DFT results

With DFT-HSE06, we obtain for Zn replacing Au (ZnAu) (next to 3 Mg and 6 Sc) in MgScAu (P-62m, No. 189) (on 1 of 9 sublattice sites) a density of states within about 0.4 eV of the Fermi energy of 0.644 states/eV per atom.
Calculations on Zr3AlS (Cmcm, No. 63) with HSE12s+SOC yield a density of states within about 0.4 eV of the Fermi energy of 0.548 states/eV per atom.
Calculations on Hf2ZrTiN4 (P3m1, No. 156) with DFT-PBEsol yield a density of states within about 0.4 eV of the Fermi energy of 0.280 states/eV per atom.
Calculations on Pd substituting for Ge in L12 Ni3Ge (Pm-3m) (1 in 8) with DFT-PBEsol yield a density of states within about 0.4 eV of the Fermi energy of 1.006 states/eV per atom, a spin polarization near the Fermi level of -6.05 %, a total magnetic moment per cell of 1.405 μ_B and a largest local magnetic moment (spin contribution) of 0.062 μ_B.
Calculations on Hf2Zr4Nb2CN7 (C2/m, No. 12) (intermediate defect pair) with DFT-r2SCAN yield a density of states within about 0.4 eV of the Fermi energy of 0.347 states/eV per atom and a pair association energy (negative favors association) of 0.102 eV.
Calculations on Ca2GaAl (Cmcm, No. 63) with HISS yield a density of states within about 0.4 eV of the Fermi energy of 0.433 states/eV per atom.
With mBEEF, we obtain for Ca2AgAl7 (P4mm, No. 99) a density of states within about 0.4 eV of the Fermi energy of 0.222 states/eV per atom.
With DFT-r2SCAN, we obtain for Ta2CrS6 (P-31m, No. 162) a density of states within about 0.4 eV of the Fermi energy of 0.335 states/eV per atom, a spin polarization near the Fermi level of -45.15 % and a largest local magnetic moment (spin contribution) of 2.693 μ_B.
With SOGGA, we obtain for Fe2Pt2PdNi3 (C2/m, No. 12) a density of states within about 0.4 eV of the Fermi energy of 0.957 states/eV per atom, a spin polarization near the Fermi level of -55.67 % and a largest local magnetic moment (spin contribution) of 3.064 μ_B.
Calculations on a neutral Cu vacancy (site 2 of 2) in CaMg6Cu6 (C2/m) (26-atom cell) with DFT-r2SCAN yield a density of states within about 0.4 eV of the Fermi energy of 0.409 states/eV per atom.
Calculations on the neutral N vacancy (VN) in Ti3NbN (Pm-3m, No. 221) (35-atom supercell) with HISS yield a density of states within about 0.4 eV of the Fermi energy of 0.480 states/eV per atom.
Calculations on the neutral C vacancy (Vac_C) (next to 1 V and 5 Zr) in Zr3V2C5 (C2/m, No. 12) (30-atom supercell) with EV93 yield a density of states within about 0.4 eV of the Fermi energy of 0.386 states/eV per atom.
With optB88-vdW, we obtain for Ta2Nb4C3 (Cm) a density of states within about 0.4 eV of the Fermi energy of 0.463 states/eV per atom.
With r2SCAN-L, we obtain for ZrPd2Sb (P63/mmc, No. 194) a density of states within about 0.4 eV of the Fermi energy of 0.545 states/eV per atom.
With HISS, we obtain for Ga replacing Zn (GaZn) in Ti3Zn2O (P4132, No. 213) (on 1 of 8 sublattice sites) a density of states within about 0.4 eV of the Fermi energy of 0.559 states/eV per atom.
With DFT-r2SCAN, we obtain for Zr substituting for Hf (next to 12 Al, 1 Hf and 3 Ti) in Hf3TiAl8 (R3m) (1 in 12) a density of states within about 0.4 eV of the Fermi energy of 0.359 states/eV per atom.
Calculations on Co6Mg3AlSi2 (Immm, No. 71) with DFT-r2SCAN yield a density of states within about 0.4 eV of the Fermi energy of 0.295 states/eV per atom, an isotropic shear modulus μ (Hill approximation) of 121.2 GPa, a Young's modulus (Voigt–Reuss–Hill average) of 295.3 GPa, a mixing energy relative to Co2MgSi and Co2MgAl in the Fm-3m structure of -23.39 meV per atom, a Poisson's ratio (Voigt–Reuss–Hill average) of 0.218 and a longitudinal acoustic velocity (polycrystalline average) of 7.397 km s⁻¹.
Calculations on TiIr2Al (I4/mmm, No. 139) with MVS yield a density of states within about 0.4 eV of the Fermi energy of 0.273 states/eV per atom.
Calculations on hcp Ni (P63/mmc, No. 194) with OFR2 yield a density of states within about 0.4 eV of the Fermi energy of 1.616 states/eV per atom, a spin polarization near the Fermi level of -72.54 % and a largest local magnetic moment (spin contribution) of 0.637 μ_B. Experiment gives Ni (Fm-3m) an ordered moment of 0.62 μB (for Ni, neutron scattering).
Calculations on a neutral W vacancy (site 2 of 5) in Ta2W5MoN8 (P1) (32-atom cell) with DFT-PBEsol yield a density of states within about 0.4 eV of the Fermi energy of 0.362 states/eV per atom.
With MGGAC, we obtain for Zr3N2 (Immm) a density of states within about 0.4 eV of the Fermi energy of 0.412 states/eV per atom.
With DFT-HSE06, we obtain for the neutral Cu vacancy (VCu) (3-fold site) in Sr3Cu4As4 (P-3m1, No. 164) (33-atom supercell) a density of states within about 0.4 eV of the Fermi energy of 0.358 states/eV per atom.
Calculations on AgCuIn2Bi2 (F222, No. 22) with r2SCAN+rVV10 yield a density of states within about 0.4 eV of the Fermi energy of 0.359 states/eV per atom.
Calculations on Sc3Zr3MnSb2 (P-62m, No. 189) with BLYP yield a density of states within about 0.4 eV of the Fermi energy of 1.113 states/eV per atom, a spin polarization near the Fermi level of 13.35 % and a largest local magnetic moment (spin contribution) of 1.644 μ_B.
With DFT-r2SCAN, we obtain for Cr5B6 (Cmmm) a density of states within about 0.4 eV of the Fermi energy of 0.597 states/eV per atom.
With DFT-r2SCAN, we obtain for L12 VPd3 a density of states within about 0.4 eV of the Fermi energy of 0.902 states/eV per atom, a spin polarization near the Fermi level of 54.10 % and a largest local magnetic moment (spin contribution) of 1.851 μ_B.
With DFT-HSE06, we obtain for Co5Se8 (I-4m2, No. 119) a density of states within about 0.4 eV of the Fermi energy of 0.327 states/eV per atom.
With SOGGA, we obtain for Sc replacing Ta (ScTa) in TiAl3-type TaPd3 (doped with 11.1% scandium) a density of states within about 0.4 eV of the Fermi energy of 0.397 states/eV per atom.
With DFT-HSE06, we obtain for neutral antisite Zr on the S sublattice (ZrS) in Zr5S2 (P-1, No. 2) (28-atom supercell) a density of states within about 0.4 eV of the Fermi energy of 0.563 states/eV per atom.
Calculations on Nb replacing Al (NbAl) (6-fold site) in Pt2Al3 (P-3m1, No. 164) (on 1 of 18 sublattice sites) with r2SCAN-L yield a density of states within about 0.4 eV of the Fermi energy of 0.269 states/eV per atom.
With DFT-PBEsol, we obtain for a neutral Mn vacancy in MnCoGa2 (I4/mmm) (32-atom cell) a density of states within about 0.4 eV of the Fermi energy of 0.665 states/eV per atom, a spin polarization near the Fermi level of -2.02 %, a total magnetic moment per cell of 2.454 μ_B and a largest local magnetic moment (spin contribution) of 2.874 μ_B.
With DFT-HSE06, we obtain for Sn replacing Sb (SnSb) in ScHfSb (P4/nmm, No. 129) (on 1 of 8 sublattice sites) a density of states within about 0.4 eV of the Fermi energy of 0.573 states/eV per atom.